Simulation summary

[r2SCAN+rVV10] CsYBe2Cl8 (R-3): effective mass of electrons = 3.80 m_e
[r²SCAN] Au2InNi2 (No. 127): average Bader volume per Ni atom = 11.3 Å^3, average Bader volume per Au atom = 19.9 Å^3, average Bader volume per In atom = 16.0 Å^3
[r²SCAN] Au9Ca2Mg3 (No. 21): ρλ along the worst axis = 21.4 ×10⁻¹⁶ Ω m²
[r²SCAN] BMg2Pt6 (No. 123): occupation n_5d per Pt atom = 9.1, band center ε_5d − E_F of occupied Pt states = -3.26 eV, occupation n_2p per B atom = 2.6, band center ε_2p − E_F of occupied B states = -5.94 eV
[r2SCAN+rVV10] BeCsP (No. 129): P-site field-gradient asymmetry parameter = 0.00
[r²SCAN] Al4GaRhY (No. 123): bare intraband plasma frequency ħω_p = 4.89 eV, minimum principal-axis bare plasma energy ħω_p,min = 3.72 eV, first (lowest) plasmon energy = 15.72 eV, solar absorptivity of the opaque material = 44 %, visible light transmittance of a 10 nm film = 22 %, hyperbolic bandwidth = 0.00 eV
[r2SCAN+rVV10] C12H32Cl2MgN4O6 (No. 2): enthalpy of formation = -0.52 eV per atom
[r²SCAN] Y2IrPdC (P4/mmm): average volume per atom = 18.9 A^3/atom
[r²SCAN] InMgPd2 (No. 63): bulk elastic modulus = 120 GPa
[r2SCAN+rVV10] CaLa3S4 (No. 221): optical reflectivity R at 450 nm = 13 %, optical reflectivity R at 550 nm = 15 %, optical reflectivity R at 633 nm = 40 %, optical reflectivity R at 650 nm = 49 %
[r2SCAN+U] strontium manganite (SrMnO3) (No. 12): average volume per atom = 12.5 A^3/atom; vs measured: SrMnO3 (P63/mmc): volume = 11.64 Å³/atom (diffraction)
[r²SCAN] Hf2ON2 (P1): occupation n_5d per Hf atom = 1.9, band center ε_5d − E_VBM of occupied Hf states = -3.43 eV, occupation n_2p per O atom = 5.0, band center ε_2p − E_VBM of occupied O states = -4.25 eV, occupation n_2p per N atom = 4.2, band center ε_2p − E_VBM of occupied N states = -2.27 eV
[r²SCAN] Pd3Sr2 (No. 71): C44 = 17.6 GPa, C55 = 14.1 GPa, C66 = 40.5 GPa
[r²SCAN] VCoPdPt (I-4m2): imaginary part of the interband dielectric function at 3 eV = 22, imaginary part of the interband dielectric function at 5 eV = 6.7
[r²SCAN] CaGe2Rh2Sr (No. 99): shortest Rh–Ge distance = 2.49 Å, shortest Ca–Rh distance = 3.05 Å, shortest Sr–Ge distance = 3.19 Å
[r²SCAN] NiCuGa (Cm): occupation n_4p per Ga atom = 2.6, band center ε_4p − E_F of occupied Ga states = -4.33 eV
[r2SCAN+rVV10] Ra2MgCl6 (P21/c): average partial charge on radium by Bader partitioning = 1.67 e, average partial charge on magnesium by Bader partitioning = 1.73 e, average partial charge on chlorine by Bader partitioning = -0.84 e
[r²SCAN] FePd2 (I4/mmm) (remark: metallic, and in good metals electrons carry most of the heat): electronic thermal conductivity at 300 K from the Wiedemann–Franz law (PBEsol) = 320 W m⁻¹ K⁻¹, B/G = 4.11, longitudinal sound velocity v_L = 4.67 km s⁻¹, transverse speed of sound = 2.00 km s⁻¹, average elastic wave velocity v_m = 2.26 km s⁻¹, T_D = 277 K, minimal lattice thermal conductivity (k_min) = 0.82 W m⁻¹ K⁻¹
[r²SCAN] Ta2NbB6 (P6/mmm): Fermi-level DOS including spin-orbit effects = 0.34 per eV per atom, cohesion energy calculated with SO coupling = 7.21 eV per atom
[r²SCAN] CLa2MgSn (No. 123): average volume per atom = 25.1 A^3/atom
[r²SCAN] Mo5TaW6 (No. 71): optical reflectivity R at 450 nm = 55 %, optical reflectivity R at 550 nm = 56 %, optical reflectivity R at 633 nm = 58 %, optical reflectivity R at 650 nm = 58 %
[r²SCAN] BaSr11 (P4/mmm): average Bader volume per Ba atom = 51.9 Å^3, average Bader volume per Sr atom = 58.8 Å^3
[r²SCAN] CoInLa2Sn (No. 123): occupation n_5p per Sn atom = 2.9, band center ε_5p − E_F of occupied Sn states = -1.33 eV
[r²SCAN] IrPtSc2 (No. 225): calculated band gap = 0.00 eV
[r²SCAN] HfP4Sc2Ti (No. 10): Fermi-level DOS including spin-orbit effects = 0.47 per eV per atom, cohesion energy calculated with SO coupling = 5.54 eV per atom
[r²SCAN] In8PdSr2 (No. 123): abs. cross section per particle volume (small sphere in water, 400–700 nm) = 14 μm²/μm³, abs. cross section per particle volume (small sphere in water, 700–1350 nm) = 2.7 μm²/μm³
[r²SCAN] CaPd2Sb (No. 166): partial DOS of Ca 3d states at E_F per eV and Ca atom = 0.22, partial DOS of Pd 4d states at E_F per eV and Pd atom = 0.32, partial DOS of Sb 5s states at E_F per eV and Sb atom = 0.032, partial DOS of Sb 5p states at E_F per eV and Sb atom = 0.66
[r²SCAN] Ag8Zn (No. 139): enthalpy of formation = 0.00 eV per atom
[r²SCAN] AlGaIr2 (No. 123): ρλ along the worst axis = 22.2 ×10⁻¹⁶ Ω m²
[r2SCAN+rVV10 shifted to the HSE06 gap] CrGaTe3 (No. 62): long-wavelength refractive index = 3.31, optical dielectric constant = 11.0, refractive index at 589 nm = 3.72, birefringence in the long-wavelength limit = 0.113, Δn at 589 nm = 0.204, lowest photon energy with direct absorption coefficient α_dir ≥ 1 μm⁻¹ = 1.06 eV
[r2SCAN+rVV10 shifted to the HSE06 gap] C7H7N3O2 (Pc): refractive index at 589 nm for light polarized at 24° to a = 1.74, refractive index along the b axis at 589 nm = 3.57, index of refraction at 589 nm for light polarized 17° from the c-axis = 4.91
[r2SCAN+rVV10] La2AgBi4 (P-4m2): enthalpy of formation = -0.73 eV per atom